DFT results

Within r²SCAN+rVV10, Cs2CuAu2 (Cmce) is found to have a computed E_gap of 0.00 eV.
Sc2Se3 (Fddd) was studied in HSE06, where its computed E_gap equals 1.46 eV. When Sc2Se3 (Fddd) is measured, the band gap is 2.13 eV.
CsCuSnS3 (P21/m) was studied in r²SCAN+rVV10, where its computed E_gap equals 0.32 eV.
Within G0W0 with spin-orbit coupling, Sr2CaSn2O7 (Cmc2_1) is found to have a computed E_gap of 5.01 eV.
Within r²SCAN, NiInSn (F-43m) is found to have a computed E_gap of 0.00 eV.
Within HSE06, Mg6Hf9N16 (P-42m) is found to have a computed E_gap of 1.73 eV.
CuBO2 (I-42d) was studied in r²SCAN, where its computed E_gap equals 1.13 eV.
CaMg(O2)2 (C2) was studied in HSE06, where its computed E_gap equals 5.01 eV.
CuTcO4 (I41/a) was studied in HSE06, where its computed E_gap equals 0.88 eV.
Gd2Si2O7 (P-1) was studied in HSE06, where its computed E_gap equals 6.41 eV.
BaZr4N6 (P2_1/m) was studied in r²SCAN, where its computed E_gap equals 2.07 eV.
Within HSE06, Zn2GaPN4 (I-4) is found to have a computed E_gap of 3.86 eV.
RuTeS (P2_13) was studied in HSE06, where its computed E_gap equals 1.36 eV.
Within HSE06, ZnBe4Se5 (I-4) is found to have a computed E_gap of 3.59 eV.
Within HSE06, Cd2(SH)SBr (P2_1/m) is found to have a computed E_gap of 2.96 eV.
TiNiPt3Zn3 (Pm) was studied in r²SCAN, where its computed E_gap equals 0.00 eV.
Bi12In19ReO48 (C2) was studied in r²SCANh, where its computed E_gap equals 1.66 eV.
Within HSE06, SrSmInSeS3 (Pnma) (remark: 4f levels left out) is found to have a computed E_gap of 2.39 eV.
CsAuSn15Te15 (P1) was studied in HSE06, where its computed E_gap equals 0.33 eV.
orthorhombic YF3 was studied in DD-r²SCANH with spin-orbit coupling, where its computed E_gap equals 13.09 eV.
ThTe3O8 (Ia-3) was studied in HSE06, where its computed E_gap equals 5.33 eV.
La2Ti2O7 (Cmc21) was studied in HSE06, where its computed E_gap equals 4.54 eV. Experimentally, La2Ti2O7 (monoclinic perovskite, P21) has a band gap of 3.8 eV.
Within r²SCAN, Bi2Ti2O7 (Cc) is found to have a computed E_gap of 2.98 eV. In experiments on Bi2Ti2O7 (pyrochlore, Fd-3m), the band gap is 2.8 eV (approximate).
Within HSE06, LiGaO2 (Pnma) is found to have a computed E_gap of 5.59 eV. Experimentally, LiGaO2 (Pna21) has a band gap of 5.6 eV (powder, optical band gap).